DFT results

[MACE-MPA-0+D3(BJ) (machine-learned potential)] magnesium cadmium zinc oxide Mg2CdZnO4 (P3m1, #156), (11-20) surface, 5.1 Å thick film: surface energy γ = 1.31 J/m^2
[DFT (r2SCAN)] gallium aluminum nitride GaAl5N6 (P3m1, #156): calculated largest Eg near the Fermi energy = 3.984 eV, calculated energy of the lowest unoccupied state relative to the highest occupied state = 3.984 eV
[DFT (PBE)] Ga5P2NAs2 (Pm, #6): energy of mixing ΔE_mix (reference states: Ga5P3As2 and Ga5N3As2, both in space group R3m) = 45.21 meV per atom
[DFT (r2SCAN)] SrF2, (111) film, about 10 Å thick, with H for the outermost F: electron affinity (EA) = 0.95 eV
[PBE+D3(BJ)] Mg4ZnS5 (C2/m), neutral S vacancy (next to 5 Mg and 1 Zn), 30-atom cell: calculated largest Eg near the Fermi energy = 1.829 eV, calculated energy of the lowest unoccupied state relative to the highest occupied state = 1.829 eV
[DFT (PBEsol)] ScGaO3 (R32) (remark: doubtful): harmonic mean of the directional hole effective masses = 1.412 m_0
[WC] Li-Sc compound LiSc (P4/mmm, #123): density of electronic states g(E) within roughly 0.2 eV on either side of the Fermi level = 1.161 states/eV per atom, mean Fermi velocity ⟨vF⟩ = 2.844 10⁵ m/s
[DFT (PBEsol)] In2NAs (P3m1, #156), (11-20) surface, 7.7 Å thick film: ionization energy = 4.95 eV
[WC] Zn2STe (P3m1), neutral Te-on-Zn antisite (site 6 of 6), 36-atom cell, from the pure elements (remark: doubtful: it includes the strain energy of another functional's geometry): formation energy = 3.16 eV
[BLYP] cobalt tungsten phosphide CoWP (Pnma, #62), (010) surface, 7.4 Å thick film: electron work function = 4.16 eV
[DFT (PBE)] indium aluminum nitride In7AlN8 (P-42m, #111), neutral H_{i} defect, 32 atoms per supercell: maximum change in position of a host atom = 0.226 Å
[DFT (r2SCAN)] sillimanite (Al2SiO5), Ge_{Si} defect, 1 out of 4: a = 7.704 Å, b lattice parameter = 5.802 Å, cell length c = 7.531 Å, mean distance between the dopant and its 4 nearest neighbours = 1.737 Å, volumetric strain based on volume per atom = 1.477 %
[WC] Li3Ga2AlSO5 (P1, #1): enthalpy of formation = -2.05 eV per atom
[rev-vdW-DF2] rock-salt ZrN (Fm-3m, #225), (001) surface, 9.1 Å thick film: calculated VBM–CBM gap = 0.00 eV; vs experiment: bulk ZrN (Fm-3m): band gap = 0 eV (a metal, no gap)
[PW91] Rh, (111) surface, 8.7 Å thick film: calculated VBM–CBM gap = 0.00 eV; vs experiment: bulk Rh (Fm-3m): band gap = 0 eV (a metal, no gap)
[DFT (PBEsol)] ytterbium telluride YbTe, (001) thin film, around 12 angstroms thick, outermost ytterbium swapped out for lead (remark: 4f levels left out): ionization energy = 4.28 eV